- Ag2PbO2 (silver plumbite) [C2/c, no. 15]: r2SCAN lattice constant a 8.669 Å, lattice constant b 8.907 Å, lattice constant c 6.085 Å, density 8.548 g/cm³, mean distance to the nearest neighbour 2.124 Å, β of the conventional cell 131.2 ° [observed: b = 8.704 Å (crystal structure refinement, on the paper's own axes)]